DFT results

## Na9NTe3 (Pm-3m, no. 221)
PBEsol results
calculated smallest direct gap: 0.742 eV

## GaAlSe2 (P-6m2)
rMGGAC results
calculated smallest direct gap: 3.084 eV

## Pb4SrTe5 (R-3m), +0.8% biaxial strain in the (0001) plane
SCAN results
calculated smallest direct gap: 1.185 eV

## ScInO3 (P2/m, no. 10)
r2SCAN results
calculated smallest direct gap: 1.972 eV

## Zr2SnS6 (P-3m1), -3.6% biaxial strain in the (0001) plane, other dimensions held
CAM-B3LYP results
calculated smallest direct gap: 4.920 eV

## Na2SnBrI3 (I4mm, no. 107)
N12 results
calculated smallest direct gap: 1.052 eV

## half-Heusler ZrPdPb
SOGGA11-X results
calculated smallest direct gap: 2.676 eV

## ZrSiC2 (P6_3mc, no. 186)
GW (G0W0 from PBEsol) results
calculated smallest direct gap: 1.208 eV

## Cd3STe2 (Imm2, no. 44), (001)-plane biaxial strain: -2%
WC results
calculated smallest direct gap: 0.533 eV

## AgCd2GaS4 (I-42m, no. 121)
SCAN0 results
calculated smallest direct gap: 2.962 eV
measured: AgCd2GaS4 (Pmn21): band gap = 2.28 eV (single crystal, 297 K, optical absorption edge)

## ZnSnCl6 (R-3), +1.5% biaxial strain in the (0001) plane
PBEsol results
calculated smallest direct gap: 1.822 eV

## NaHg2GaS4 (I-42m, no. 121)
HSE06 results
calculated smallest direct gap: 1.757 eV
hole effective mass mh* harmonically averaged over directions: 0.441 mₑ

## C6HF2N3O6 (C2, no. 5), P = 1.5 GPa
PBEsol+D3(BJ) results
calculated smallest direct gap: 2.775 eV

## AgIn4AlSe8 (P-42m, no. 111)
HSE03 results
calculated smallest direct gap: 1.283 eV

## Au2Ga2Se3S (Fmm2, no. 42)
HSE06 results
calculated smallest direct gap: 1.736 eV

## Sn2SiSSe5 (P3m1, no. 156)
CAM-B3LYP results
calculated smallest direct gap: 3.973 eV